Simulation summary

Task: estimate the DFT (r2SCAN) result for RbBi2F7 (rubidium bismuth fluoride) [#35].
Answer: V/N 18.0 Å^3/atom

Q: What does DFT (PBE) give for LuNi4B (lutetium nickel boride) [#191]?
A: The V/N is 12.2 Å^3/atom.

Q: What does DFT (r2SCAN) give for Ga4AsP3 [I-42m]?
A: The V/N is 20.8 Å^3/atom.

Task: estimate the DFT (r2SCAN) result for BaYFe4O7 (barium yttrium iron oxide) [#216].
Answer: V/N 13.9 Å^3/atom

Q: What does DFT (r2SCAN) give for LiTlSnO4 (lithium thallium tin oxide) [#74]?
A: The V/N is 13.6 Å^3/atom.

Task: estimate the DFT (r2SCAN) result for cubic SrF2.
Answer: V/N 16.2 Å^3/atom
In the lab, it shows a volume of 15.54 Å³/atom (diffraction).

Q: What does DFT (PBE) give for Ca2N3 (calcium nitride) [#166]?
A: The V/N is 16.1 Å^3/atom.

Q: What does r2SCAN+rVV10 give for RbDyS2 [R-3m]?
A: The V/N is 26.9 Å^3/atom.
In experiments on it, the volume is 27.22 Å³/atom (293 K, diffraction).